Computed values

[r²SCAN] MoSi2 (P4/mmm, tetragonal), in the unit cell of FeSi2: electronic DOS in a window of about ±0.2 eV centered on the Fermi energy = 0.598 states/eV per atom, average Fermi velocity = 3.979 10⁵ m/s
[LDA (VWN)] CoPt2Cu3 (Pmmm, orthorhombic): electronic DOS in a window of about ±0.2 eV centered on the Fermi energy = 0.746 states/eV per atom, spin polarization near EF = -45.71 %, largest local spin magnetic moment μ_spin = 1.810 Bohr magnetons
[GGA-PBEsol] K2SiAs2 (Ibam, orthorhombic): computed E_gap = 0.97 eV
[PET-OMat-S (machine-learned potential)] Mn5MoSi2 (P-4m2, tetragonal): compression modulus = 210 GPa
[PBEsol+DMFT] D022 VPt3, biaxial ε∥ = -0.75%, (100) plane: long-time d-shell moment in the paramagnet (maximum over sites) = 0.641 Bohr magnetons, largest instantaneous d-shell moment m_inst = 1.968 Bohr magnetons, QP mass enhancement = 1.376
[GGA-PBEsol] Y3IrAl3SnGe (P-6, hexagonal), under uniaxial strain of +1.5% in the [11-20] direction: mean atomic volume = 20.4 Å³/atom
[SCAN+rVV10] Cd4SnSe5 (I-4, tetragonal), in the unit cell of Cd4ZnSe5: conduction-band effective mass = 0.51 m_e
[PET-OMAD-S (machine-learned potential)] TaSn2 (P6_422, hexagonal): elastic-constant Debye temperature TD = 302.9 K
[OFR2] ZrCu2Sn (P6_3/mmc, hexagonal): formation enthalpy = -0.31 eV/atom
[TM] WTiV2O8 (Cm, monoclinic): computed E_gap = 0.00 eV
[GW (G0W0 from HSE06)] Rb2Ag2HfO4 (C222, orthorhombic): computed E_gap = 2.63 eV
[GGA-PBEsol] Ta3FeCo7Sn (R3m, rhombohedral), at 3 GPa: ΔV/V = -1.212 %
[HSE06+D3] Sb4TeSe3Cl4 (P3m1, trigonal), biaxial ε∥ = -1.6%, (0001) plane: conduction-band effective mass = 0.24 m_e
[GGA-PBEsol] MgZnBiSbN4 (Pc, monoclinic), biaxial ε∥ = +1%, (001) plane: median photon energy of the optical transitions = 4.117 eV, E(ε) − E(0) = 0.626 meV atom⁻¹, mean in-plane stress (negative in compression) = 0.775 GPa
[optB88-vdW] Ca2ZnNSb (P2_1/m, monoclinic), biaxial ε∥ = +1%, (100) plane: mean atomic volume = 22.3 Å³/atom
[rev-vdW-DF2] ordered Al0.25Ga0.75Te0.25Se0.25S0.5 (P1, triclinic), P1 ordered phase, 0% dissimilar pairs (remark: doubtful: it relaxed to a cell whose proportions differ from the given one's by over 8%): energy relative to the ordered Cm structure = 29.79 meV atom⁻¹
[MACE-MPA-0 (machine-learned potential)] ZrAlNi6 (P4/mmm, tetragonal): Hill shear modulus = 79.05 GPa, E_VRH = 206.1 GPa, elastic tensor component C11 = 287.9 GPa, elastic tensor component C12 = 93.31 GPa, elastic tensor component C13 = 139.7 GPa, elastic tensor component C33 = 250.4 GPa
[rSCAN] TiS2 (Pa-3, cubic) (remark: doubtful: it includes the strain energy of another functional's geometry): formation enthalpy = -1.20 eV/atom [measured: TiS2 (P-3m1): formation enthalpy -407 kJ/mol (powder, thermochemical tables of Kubaschewski et al.)]
[r²SCAN] CaLaAgSSe2 (Cmcm, orthorhombic): compression modulus = 50 GPa
[r²SCAN] Ir2Ta (Pnma, orthorhombic): mean atomic volume = 15.3 Å³/atom
[DFT-LDA] MAX-phase Zr2GaC (remark: doubtful: it includes the strain energy of another functional's geometry): formation enthalpy = -0.80 eV/atom
[optB88-vdW] CaCu2O3 (Pmmn, orthorhombic), under uniaxial strain of -3% in the [100] direction (remark: doubtful: it relaxed to a cell whose proportions differ from the given one's by over 8%): mean atomic volume = 12.6 Å³/atom
[RPA@r2SCAN] Al2B2P3Sb (P3m1, trigonal): formation enthalpy = -0.12 eV/atom
[HSE] NaUO3 (Pm-3m): magnetization M = 0.20 Bohr magnetons per atom
[r²SCAN] V2NbIr3 (P4/mmm, tetragonal) (remark: without LO-TO splitting): highest Γ-point phonon frequency = 297 cm^-1
[r²SCAN] Ta2MoO8 (Cmm2, orthorhombic), at 5 GPa: maximum first-shell bond length around molybdenum = 1.894 angstrom, ΔV/V = -2.275 %
[HSE06+D3] C18H16N2O4 (P-1), -2% biaxial strain in the (100) plane (remark: doubtful): conduction-band effective mass = 3.18 m_e
[PBEsol+D3(BJ)] ordered Ga0.75Al0.25P0.25As0.75 (Pmm2, orthorhombic): mean atomic volume = 21.8 Å³/atom
[WC] LaO2 (Fm-3m, cubic): mean atomic volume = 15.4 Å³/atom
[CHGNet 0.3.0 (machine-learned potential)] Ba3Ni2O5 (Immm, orthorhombic): lowest ω_opt(Γ) (< 0 if imaginary) = -150.5 cm^-1
[PBEsol+DMFT] BaSrYFeO6 (F-43m, cubic): long-time d-shell moment in the paramagnet (maximum over sites) = 2.902 Bohr magnetons, largest instantaneous d-shell moment m_inst = 3.162 Bohr magnetons
[r²SCAN] Sb3Se2S2 (C2/m, monoclinic): D_calc = 4.761 g/cc, nearest-neighbor distance averaged over all atoms = 2.664 angstrom, length of lattice vector a = 16.51 angstrom, b-axis lattice constant = 3.885 angstrom, unit-cell edge length c = 7.039 angstrom, lattice angle β of the conventional cell = 114.8 deg